{"compound": "ordered ZnSn0.5Si0.5P2", "space_group": "I-4, tetragonal", "method": "HSE06", "BTE-calculated κ_latt in the direction of easiest heat flow at 300 K (DFT-HSE06) [W/m-K]": 28.44}
{"compound": "SnGaCuS4", "space_group": "I-4, tetragonal", "method": "HSE06", "theoretical minimum direct band gap [eV]": 2.21, "ρ [g cm⁻³]": 4.04, "decomposition energy ΔEd (compound minus competing phases) [meV atom⁻¹]": 28}
{"compound": "Na2CuO2", "space_group": "Cmc21", "method": "r2SCAN", "magnetic moment [Bohr magnetons per atom]": 0.00}
{"compound": "Zn3Ho2Ca", "space_group": "P4/mmm, tetragonal", "method": "r2SCAN", "r2SCAN resistivity of a square wire of width 8 nm at 300 K, including any spin-orbit correction [μΩ·cm]": 50.2, "Drude relaxation time at 300 K (r2SCAN, with any spin-orbit correction) [fs]": 7.1, "ρph(77 K) from Ziman's formula (r2SCAN, with any SOC correction) [μΩ·cm]": 8.68, "plasma frequency (r2SCAN, with any SOC correction) [eV]": 4.02, "temperature coefficient of the phonon-limited resistivity at 300 K (r2SCAN, with any spin-orbit correction) [% per K]": 0.346, "ratio of worst-direction to best-direction resistivity in r2SCAN, after any SOC correction": 1.31}
{"compound": "SnCu2BaSe4", "space_group": "Ama2, orthorhombic", "system": "(211)-oriented surface", "method": "r2SCAN", "remark": "may be polar", "surface energy [J/m²]": 0.45}
{"compound": "AcN", "space_group": "P63mc, hexagonal", "method": "HSE06", "theoretical band gap [eV]": 0.85}
{"compound": "Sr3As4", "space_group": "Fdd2, orthorhombic", "method": "r2SCAN", "lattice thermal conductivity κa at 300 K from r2SCAN BTE calculations [W/m-K]": 1.73, "component of the lattice thermal conductivity tensor along b at 300 K (DFT-r2SCAN, BTE) [W/m-K]": 1.55, "phonon thermal conductivity along the c axis at 300 K from r2SCAN Boltzmann transport calculations [W/m-K]": 1.62, "phonon MFP at 50% of cumulative κL at 300 K from the Boltzmann transport equation with r2SCAN [nm]": 28.4, "direction-averaged phonon thermal conductivity of the isotopically pure crystal at 300 K from the Boltzmann transport equation with r2SCAN [W/m-K]": 1.64, "four-phonon contribution to the total scattering rate of heat-carrying phonons at 300 K (BTE, r2SCAN) [%]": 4.9}
{"compound": "ZrLa2O5", "space_group": "Pnma, orthorhombic", "system": "(101)-oriented surface", "method": "r2SCAN", "valence band maximum below the vacuum level [eV]": 5.21}
{"compound": "LuAsO4", "space_group": "I41/amd, tetragonal", "method": "AMSET without the carriers' screening of phonons (r²SCAN's bands fitted to HSE06's, with spin-orbit coupling)", "relative contribution of polar optical phonons to electron scattering in the pure crystal at 900 K [%]": 99, "ratio of the maximum n-type power factor along the best axis to the worst-axis power factor at the same carrier concentration (AMSET, 900 K)": 1.3, "maximum n-type power factor along the best axis at 900 K (AMSET) [μW/(cm K²)]": 2.4, "σ (AMSET, ne = 10¹⁹ cm⁻³, T = 900 K) [S/cm]": 11, "AMSET-calculated mobility at 900 K for an electron concentration of 10¹⁹ cm⁻³ [cm2/V·s]": 7}
{"compound": "CaAl2As2O7", "space_group": "R32", "system": "(0001) surface", "method": "r2SCAN", "surface energy [J/m²]": 0.82}
{"compound": "SrSi6N8", "space_group": "Imm2", "experimental value": "band gap 3.6 eV (powder, diffuse reflectance edge)", "method": "G0W0 from r²SCAN", "G0W0 onset of fast impact ionisation for electrons [eV]": 9.83, "one-shot GW band gap adopted for the impact-ionization rate calculation [eV]": 5.24, "onset of fast hole impact ionization (II) in one-shot GW [eV]": 8.8, "G0W0 electron lifetime at 15 eV above the CBM [fs]": 1.28}
{"compound": "AlV3O6", "space_group": "C2", "method": "r²SCAN+U with the gap of HSE06, with independent particles", "extinction coefficient k of the film at 193 nm": 0.40, "refractive index n of the film at 193 nm": 2.22}